{"compound": "Mg2MnO4", "space_group": "Imma", "method": "DFT-r2SCAN", "ΔE_f [eV per atom]": -2.6}
{"compound": "K2Hf2O5", "space_group": "Fddd", "method": "DFT-PBE", "theoretical density [g/cm3]": 4.74, "cohesive energy per atom [eV per atom]": 6.07}
{"compound": "CsNaTl2W2O8", "space_group": "P-3m1", "method": "DFT-HSE06", "ΔE_f [eV per atom]": -1.9}
{"compound": "RbHgCl3", "space_group": "R-3c", "method": "DFT-HSE06", "computed minimum direct energy gap [eV]": 4.38}
{"compound": "SrSiH8", "space_group": "P-31c", "method": "DFT-PBE", "theoretical density [g/cm3]": 2.09, "formation energy ΔE_cp relative to the most competing phases [meV per atom]": 32, "cohesive energy per atom [eV per atom]": 2.56}
{"compound": "Nb3Ni2Si", "space_group": "Fd-3m", "system": "compare: mixture", "method": "PBEsol against the same mixture", "E(compound) − E(competing-phase mixture) in PBEsol [meV per atom]": 47}
{"compound": "CaCu2O3", "space_group": "Cmmm", "method": "DFT-r2SCAN", "ΔE_f [eV per atom]": -1.6}
{"compound": "BaMnSb2", "space_group": "Imm2", "method": "r2SCAN+rVV10", "ΔE_f [eV per atom]": -0.8}
{"compound": "Na2Li2PbO4", "space_group": "Cmcm", "method": "DFT-r2SCAN", "computed bandgap energy [eV]": 1.9}
{"compound": "Tc2P3", "space_group": "C2/m", "method": "DFT-r2SCAN", "V/N [A^3/atom]": 14}
{"compound": "TlC4F", "space_group": "P1", "method": "r2SCAN+rVV10", "V/N [A^3/atom]": 14}
{"compound": "PtGaAl", "space_group": "I4/mmm", "method": "DFT-r2SCAN", "ΔE_f [eV per atom]": -0.7}
{"compound": "RbLi2As", "space_group": "Pmmn", "method": "DFT-r2SCAN", "V/N [A^3/atom]": 25}
{"compound": "YCo3Ga2", "space_group": "P6/mmm", "method": "DFT-r2SCAN", "ΔE_f [eV per atom]": -0.3}
{"compound": "Na2SO3", "space_group": "P-3", "method": "DFT-HSE06", "computed minimum direct energy gap [eV]": 6.73}
{"compound": "NaLi5P2", "space_group": "R-3m", "method": "LAK", "theoretical density [g/cm3]": 1.78, "formation energy ΔE_cp relative to the most competing phases [meV per atom]": 49}
{"compound": "Cs2AgCuF6", "space_group": "P4_2/mnm", "method": "DFT-r2SCAN", "ΔE_f [eV per atom]": -2.2}
{"compound": "Mg2P2Se6", "space_group": "R-3", "method": "HSE06+D3", "magnetization M [μB/atom]": 0.0}
{"compound": "YWO4Cl", "space_group": "C2/m", "method": "DFT-r2SCAN", "V/N [A^3/atom]": 17}
{"compound": "Hg3AsSe4Cl", "space_group": "P6_3mc", "method": "DFT-HSE06", "computed minimum direct energy gap [eV]": 2.28, "computed band gap with SOC [eV]": 1.86}
{"compound": "MgFe2AsN", "space_group": "Cmcm", "method": "a learned potential, on a structure that the potential relaxed and DFT didn't", "volume of the MLFF-optimized structure without DFT optimization [A^3/atom]": 12.48, "MLIP formation energy (MLIP-relaxed structure, no DFT relaxation) [eV per atom]": -0.267, "energy relative to competing phases from a machine-learning potential, on a geometry optimized with the potential but not with DFT [meV per atom]": 135}
{"compound": "Co3InSnGe", "space_group": "Cmmm", "method": "DFT-r2SCAN", "magnetization M [μB/atom]": 0.0}
{"compound": "Cs4K2Ni2O7", "space_group": "C2/m", "method": "DFT-r2SCAN", "V/N [A^3/atom]": 22}
{"compound": "NbS", "space_group": "Pnma", "method": "DFT-PBE", "V/N [A^3/atom]": 16, "experiment": "NbS (P-6m2): volume 15.55 Å³/atom (diffraction)"}